Computed values

B2NP [Pmc21, no. 26] by GGA-PBEsol => B_0 236 GPa
Zn2STe [P-4m2, no. 115] by PET-OMAD-S (machine-learned potential) => B_0 60 GPa
ZrHfCN [P3m1, no. 156] by SevenNet-l3i5 (machine-learned potential) => B_0 237 GPa
rock-salt CaSe [Fm-3m] by DFT-LDA => B_0 58 GPa [expt.: bulk modulus 51 GPa (equation of state)]